Calculated properties

PET-MAD-S 1.6 (machine-learned potential) gives SnZnTe2 (P-4m2) a lowest optical phonon at the zone centre (negative if imaginary) of 30.30 cm⁻¹. PBE+D3(BJ) predicts that 1T-SnS2 (sheared by +1.5% between the [11-20] and [1-100] axes) has an energy relative to the unstrained cell of 0.730 meV/atom and a shear stress of 0.699 GPa. GGA-PBE predicts that CaTiCo10 (P6/mmm, No. 191) (-4.5% biaxial strain in (0001), no Poisson relaxation) (remark: doubtful) has a density of states within about 0.4 eV of the Fermi level of 1.349 states/eV per atom, a spin polarisation near the Fermi level of -58.80 %, a largest spin moment on one atom of 1.483 μB, an energy relative to the unstrained cell of 63.70 meV/atom and a mean in-plane stress, positive in tension of -19.33 GPa. HSE predicts that ScTaO4 (P21) has a calculated band gap of 4.64 eV. MACE-MPA-0 (machine-learned potential) predicts that Hf2ZrSiO8 (Pmm2, No. 25) has a volume of 11.0 Å³ per atom. GGA-PBEsol predicts that NbSi2CGe2 (P3m1, No. 156) has a volume of 15.4 Å³ per atom. LDA gives SbB3N4 (C2/m, No. 12) a calculated band gap of 0.00 eV. GGA-PBEsol predicts that Mn2NiMgAl4 (Pmmm) has a density of states within about 0.2 eV of the Fermi level of 0.488 states/eV per atom, a spin polarisation near the Fermi level of -1.94 % and a largest spin moment on one atom of 2.494 μB. vdW-DF-C09 predicts that Ga4AlP5 (R3m, No. 160) (sheared by +2.25% between the [11-20] and [1-100] axes) has a calculated band gap of 1.39 eV. LDA gives AlTiO3 (P3m1, No. 156) (remark: doubtful) a density of states within about 0.2 eV of the Fermi level of 0.281 states/eV per atom and a spin polarisation near the Fermi level of 54.45 %. r²SCAN gives Sn3Si2 (Cm, No. 8) (-1% biaxial strain parallel to (001)) a longest distance from Sn to its first shell of neighbours of 2.834 Å and a strain normal to the (001) plane of 0.678 %. PW91 gives NiAs-type CoAs a formation energy of -0.14 eV per atom. Experimentally, CoAs (Pnma) has a formation enthalpy of -40.6 kJ/mol (298.15 K). LDA predicts that zincblende GaSb has a Vickers hardness (empirical estimate) of 5.039 GPa, a longitudinal speed of sound in a polycrystal of 4.186 km/s, a transverse speed of sound in a polycrystal of 2.416 km/s and an elastic Debye temperature of 263.6 K. Experimentally, GaSb (F-43m) has a Vickers hardness of 3.9 GPa, a longitudinal speed of sound of 4.26 km/s (298 K), a transverse speed of sound of 2.52 km/s and a Debye temperature of 266 K. rigid-ion Morse (force field) predicts that Sr3ZrSn2O9 (Cmmm, No. 65) (remark: without LO-TO splitting) has a highest zone-center phonon of 933 cm⁻¹. SevenNet-l3i5 (machine-learned potential) gives BaAuTeF (P4/nmm) a lowest optical phonon at the zone centre (negative if imaginary) of -50.88 cm⁻¹. PET-OMAD-S (machine-learned potential) predicts that a two-dimensional crystal of HfSSe has a formation energy of -1.45 eV per atom. MACE-MPA-0 (machine-learned potential) gives ScCa2TaO6 (Pmm2) (remark: without LO-TO splitting) a highest zone-center phonon of 794 cm⁻¹. PBE+D3(BJ) gives NbS2 (P-3m1) a density of states within about 0.2 eV of the Fermi level of 0.532 states/eV per atom and a mean Fermi velocity of 4.918 10⁵ m/s. revPBE gives CdHgSSe (R3m, No. 160) (-2% biaxial strain parallel to (0001)) (remark: without LO-TO splitting) a highest zone-center phonon of 260 cm⁻¹. PET-MAD-S 1.6 (machine-learned potential) predicts that HgBe4SSe4 (Imm2, No. 44) has a volume of 18.7 Å³ per atom. GGA-PBEsol gives MgZnO2 (R3m, No. 160) a lattice constant a of 3.231 Å, a lattice constant c of 31.52 Å, a density of 4.253 g/cm³, a mean distance to the nearest neighbour of 1.972 Å, a shortest distance from O to its first shell of neighbours of 1.965 Å and a longest distance from O to its first shell of neighbours of 1.982 Å. PET-MAD-S 1.6 (machine-learned potential) gives cubic La2O3 (Ia-3) (+2.4% biaxial strain in the (111) plane) an energy relative to the unstrained cell of 10.43 meV/atom and a mean in-plane stress, positive in tension of 3.723 GPa. GW (G0W0@PBE) gives Na2PtCl6 (Fm-3m) a calculated smallest direct gap of 3.755 eV. GGA-PBE gives GeSi7C8 (R3m, No. 160) (ε_[0001] = -3%, uniaxial) a calculated smallest direct gap of 2.983 eV. MACE-MPA-0 (machine-learned potential) gives MgSc2GeO6 (P21/c) a bulk modulus of 160 GPa. PET-OMAD-S (machine-learned potential) predicts that W3Mo5 (C2, No. 5) (-1.2% biaxial strain parallel to (001)) has a volume of 15.3 Å³ per atom. GGA-PBEsol predicts that NbWO5 (I4mm, No. 107) (at 20 GPa) has a volume of 13.4 Å³ per atom. LDA predicts that InGa4AlSb6 (Cm, No. 8) (-1.5% biaxial strain parallel to (001)) has an energy relative to the unstrained cell of 4.093 meV/atom and a mean in-plane stress, positive in tension of -1.547 GPa. GGA-PBEsol gives Fe2CoPd (Cmcm, No. 63) a volume of 12.1 Å³ per atom. MACE-MPA-0 (machine-learned potential) predicts that AuAg2Cu2In7 (P2, No. 3) (-3% biaxial strain parallel to (001)) has an energy relative to the unstrained cell of 9.509 meV/atom and a mean in-plane stress, positive in tension of -2.446 GPa. GGA-PBE predicts that CdZnF4 (I4_1/amd, No. 141) has an electron effective mass of 0.37 electron masses. GGA-PBE gives Li3PS4 (I-42m) (at 2.5 GPa) a calculated smallest direct gap of 2.831 eV.